Crystal; Symmetry; Case; Method; Remark; Result; measured
AlPb2NbO6; Pmm2; -; SevenNet-0+D3(BJ) (machine-learned potential); -; "VRH shear modulus G 67.13 GPa; VRH Young's modulus 173.0 GPa; isotropic Poisson ratio (VRH) 0.288; speed of sound (longitudinal, polycrystalline) 5.204 km s⁻¹; transverse acoustic velocity vT in polycrystalline form 2.838 km s⁻¹; θD from the mean sound velocity 405.4 K"; -
HfWSe5; I4mm; -; PBE; -; enthalpy of formation -0.2 eV/atom; -
Ba3Ti2SnO9; P4/mmm; at 4 GPa; PBE; -; average volume per atom 13 Å3/atom; -
PtRhCu2; C2/m; -; RPBE; -; "density of electronic states g(E) within roughly 0.2 eV on either side of the Fermi level 0.948 states/eV per atom; average vF 3.852 10⁵ m/s"; -
Bi3AsSe2S; Cm; 8 GPa; PBE+D3(BJ); -; average volume per atom 23 Å3/atom; -
AlB2-type TaB2; P6/mmm; -; LDA; -; average volume per atom 9 Å3/atom; volume 8.90 Å³/atom (diffraction)
TiSO5; Pnma; (100) biaxial strain, ε = +0.8%; PBE; -; average volume per atom 14 Å3/atom; unstrained TiSO5 (Pnma): volume 12.95 Å³/atom (298 K, diffraction)
L12 Ni3Ge; Pm-3m; 2 GPa; SCAN; -; average volume per atom 11 Å3/atom; -
Zn4S2SeTe; P3m1; P3m1-ordered, unlike-pair fraction 30%; PBE; doubtful: it includes the strain energy of another functional's geometry; energy difference ΔE with respect to the P3m1 arrangement having 20% dissimilar-atom pairs 0.204 meV atom⁻¹; -
Ba3In2O3S3; Imm2; -; r2SCAN; -; computed bandgap energy 1.0 eV; -
BiSbTe3; -; sheet; PBE; -; computed minimum direct band gap 1.041 eV; -
2H-ZnSe; -; from an initial WZ structure; vdW-DF2; -; computed bandgap energy 0.9 eV; band gap 2.83 eV (wurtzite)
SnGeSiN4; Cm; -; PBEsol; doubtful; static εr 17; -
ScTaO4; P21; +3% biaxial strain in the (100) plane; PBEsol; -; average volume per atom 11 Å3/atom; -
half-Heusler IrMnSb; F-43m; uniaxial strain ∥ [001]: -2.4%; TPSS; -; "density of electronic states g(E) within roughly 0.2 eV on either side of the Fermi level 0.475 states/eV per atom; average vF 4.223 10⁵ m/s; degree of spin polarisation around EF 48.58 %; largest local magnetic moment (spin contribution) 3.250 μB"; -
Co4N; Pm-3m; in the unit cell of Mn4N; PET-OMat-S (machine-learned potential); -; "VRH shear modulus G 93.73 GPa; VRH Young's modulus 242.2 GPa; C11 355.2 GPa; C12 113.4 GPa; C44 79.00 GPa; isotropic Poisson ratio (VRH) 0.292"; -